Task: estimate the PBE result for L1₀-ordered AuAg.
Answer: calculated band gap 0.00 eV

Q: What does PBE0@PBE give for Ge3 O8 Zn5 (#8)?
A: The calculated band gap is 1.77 eV.

Q: What does B3LYP give for Mg1 N2 Rb1 Sc1 (#115)?
A: The calculated band gap is 2.64 eV.

Q: What does PBEsol give for InGa3O6 (Cm)?
A: The calculated band gap is 1.57 eV.
Experimentally, (In0.25Ga0.75)2O3 (alloy) has a band gap of 4.55 eV (PLD film).

Q: What does PBE0@PBE give for CdIn2Se4 (Aem2)?
A: The calculated band gap is 2.21 eV.
Experimentally, CdIn2Se4 (P-42m) has a band gap of 1.55 eV (photocurrent spectral response in a photoelectrochemical cell).

Q: What does r2SCAN+D3(BJ)-ATM give for Ir6 Mo1 Ti5 (#6)?
A: The calculated band gap is 0.00 eV.

Q: What does PBEsol give for CuInTe2 (C2/m)?
A: The calculated band gap is 0.00 eV.
As measured, CuInTe2 (chalcopyrite, I-42d) has a band gap of 0.95 eV (298 K).

Q: What does GW (G0W0 from PBE) give for Ge2 S5 Sb1 Sc1 (#156)?
A: The calculated band gap is 1.01 eV.

Q: What does HSE06@PBE give for ordered Sn₀.₆₂₅Ge₀.₃₇₅O (#99) (ordering with P4mm symmetry, 33% of pairs unlike)?
A: The calculated band gap is 1.26 eV.

Task: estimate the revTPSS result for Mg2Cd3Te5 (R3m) (+2% uniaxial strain along [0001], other dimensions held).
Answer: calculated band gap 1.29 eV
Experiment gives Cd0.6Mg0.4Te (alloy, F-43m) a band gap of 2.35 eV (film, 5 K).

Task: estimate the GLLB-SC result for Al2 Cd1 Ge1 O6 (#146) (+2.25% [1-100]/[11-20] shear strain).
Answer: calculated band gap 4.65 eV

Task: estimate the PBE result for lanthanum lutetium oxide (LaLuO₃) (#156).
Answer: calculated band gap 4.12 eV
Experiment gives LaLuO3 (perovskite, Pnma) an optical gap of 5.6 eV.